{"compound": "α-cesium lead trichloride", "method": "GW (G₀W₀@PBE)", "calculated band gap [eV]": 3.1}
{"compound": "GaBP₂", "space_group": "P3m1", "system": "+2% uniaxial strain along [0001], other dimensions held", "method": "SCAN", "strain energy per atom [meV per atom]": 6.072, "σ_uniaxial (tensile > 0) [GPa]": 6.095}
{"compound": "Al5P2As3", "space_group": "Imm2", "method": "DFT (r2SCAN)", "hole conductivity effective mass (directional harmonic mean) [m₀]": 0.355}
{"compound": "cubic perovskite potassium tantalum oxide", "system": "-2% biaxial strain in the (001) plane", "expt.": "unstrained KTaO3 (Pm-3m): highest zone-centre phonon = 546 cm⁻¹ (single crystal, 300 K, hyper-Raman scattering)", "method": "SevenNet-l3i5 (machine-learned potential)", "remark": "without LO-TO splitting", "top zone-centre optical mode [1/cm]": 579}
{"compound": "α-molybdenum diboride", "expt.": "formation enthalpy = -96.3 kJ/mol (hexagonal, 298 K)", "method": "RPBE", "remark": "doubtful: it includes the strain energy of another functional's geometry", "formation energy from the elements [eV per atom]": -0.3}
{"compound": "ordered W₀.₅Mo₀.₅N", "space_group": "P3m1", "system": "-1.5% biaxial strain in the (10-10) plane", "method": "DFT (LDA)", "remark": "doubtful: the average over energy may be far from the value at the Fermi level itself, and can even change the other way", "average DOS within approximately ±0.2 eV of the Fermi level [states/eV per atom]": 0.623}
{"compound": "CoNiSn₂", "space_group": "Pmm2", "system": "+2.4% uniaxial strain along [100]", "method": "DFT-PBE", "average DOS within approximately ±0.2 eV of the Fermi level [states/eV per atom]": 0.649, "mean carrier speed at the Fermi energy [10⁵ m/s]": 2.710, "DOS spin polarization near EF [%]": -55.59, "maximum site-projected spin moment [μ_B]": 0.445, "strain energy per atom [meV per atom]": 0.905, "σ_uniaxial (tensile > 0) [GPa]": 0.299}
{"compound": "PtRu2NiSi4", "space_group": "Pm", "method": "PET-OMat-S (machine-learned potential)", "mean atomic volume [Å³ per atom]": 14}
{"compound": "SnMoS₄", "system": "2D form", "method": "DFT-PBEsol", "⟨dNN⟩ [Å]": 2.437, "thickness t measured between outermost atomic centres [Å]": 3.118, "lattice constant a [Å]": 3.282, "unit cell dimension b [Å]": 6.233, "average distance from the Sn site to its 6 nearest neighbors [Å]": 2.645}
{"compound": "NbSSe", "space_group": "P6̄m2", "method": "DFT (LDA)", "mean atomic volume [Å³ per atom]": 20}
{"compound": "In4Ga3As7", "space_group": "R3m", "system": "R3m order with 29% unlike pairs", "method": "SevenNet-l3i5 (machine-learned potential)", "Voigt–Reuss–Hill shear modulus [GPa]": 24.08, "Young's modulus E in the Hill approximation [GPa]": 62.45, "second-order elastic constant C11 [GPa]": 85.07, "second-order elastic constant C12 [GPa]": 34.45, "second-order elastic constant C13 [GPa]": 32.31, "second-order elastic constant C33 [GPa]": 92.83}
{"compound": "HfSn3O8", "space_group": "C222", "system": "-0.75% biaxial strain in the (001) plane", "method": "DFT (r2SCAN)", "me* [m₀]": 0.34}